[PBE+D3] trigonal SnAl2MgO6 in P-3m1, -3% biaxial strain in the (0001) plane, other dimensions held: computed smallest direct gap = 0.250 eV
[DFT (PBE)] orthorhombic Zn2Cu3Ca in Cmmm, -1% biaxial strain in the (010) plane: longest distance from Cu to its first shell of neighbours = 2.601 Å
[DFT (PBEsol)] cubic germanium telluride: volume = 25.6 Å³ per atom [lab value: volume = 27.27 Å³/atom (diffraction)]
[DFT (PBEsol)] MnFeCo3Ni3 in R-3m, -0.8% biaxial strain in the (0001) plane: net moment = 1.37 μB per atom